Within HSE03, a nanosheet of Ag2CdP2S6 in C2/c (1 layer) is found to have a calculated VBM–CBM gap of 2.97 eV. Experiment gives bulk Ag2CdP2S6 (C2/c) a band gap of 2.49 eV (298 K, diffuse reflectance).